| formula | symmetry | method | volume [Å³/atom] | lab value |
|---|---|---|---|---|
| tetragonal lithium oxide LiO2 | I4/mmm, #139 | r2SCAN+rVV10 | 9.7 | LiO2 (Fm-3m): volume = 8.59 Å³/atom (diffraction) |
| tetragonal ordered Mg0.5Zn0.5Se | I-42d, #122 | r2SCAN | 24.5 | - |
| tetragonal lutetium nickel phosphide LuNiP | I41md, #109 | r2SCAN | 15.9 | - |
| rhombohedral LaNi8 intermetallic | R-3m, #166 | r2SCAN | 13.3 | - |
| trigonal cesium cobalt chloride CsCo2Cl5 | P31m, #157 | r2SCAN+U+rVV10 | 27.1 | - |
| cubic Mg2NiRh intermetallic | Fm-3m, #225 | r2SCAN | 14.2 | - |
| NaLi2GdBi2 | P-3m1 | r2SCAN | 24.5 | - |
| tetragonal BrLuS | P4/nmm, #129 | r2SCAN+rVV10 | 26.8 | - |
| RbLiH2 | P4/nmm | PBE | 16.7 | - |
| β-TiBr3 | P63/mcm | r2SCAN+U+rVV10 | 29.0 | TiBr3 (R-3): volume = 28.21 Å³/atom (diffraction) |
| triclinic Cl2HP | P-1, #2 | r2SCAN+D4 | 22.1 | - |
| hexagonal zirconium rhenium boride ZrRe3B4 | P63/m, #176 | PBE | 10.9 | - |